r2SCAN predicts that YNi2B2C [I4/mmm] has a resistivity at 300 K with current parallel to a of 31 uOhm cm and a ρ (I ∥ c) at 300 K of 43 uOhm cm. Experimentally, it has a resistivity of 36 μΩ cm (single crystal, 300 K) and a resistivity of 50 μΩ cm (polycrystal, 300 K, four-probe).
r2SCAN+rVV10 predicts that W3MoSe2S6 [P3m1] has a specific heat at constant volume at 298 K of 0.259 J/(g K).
r2SCAN predicts that monoclinic Cd₂P₃Cl [C2/c, #15] (at 600 kelvin) has a lattice thermal conductivity along the a axis of 1.0 W/(m K), a κ_lat (b axis) of 0.69 W/(m K) and a lattice thermal conductivity along [001] of 1.2 W/(m K).
HSE06 gives SrZn2Ti2O7 [Imm2] an optical permittivity ε_opt of 4.14, a refr. index of 2.04, a refractive index anisotropy (Δn) of 0.162, an electronic zero-frequency reflectivity R(0) of 0.116 and an electronic polarisability of 17.8 Å³ per formula unit.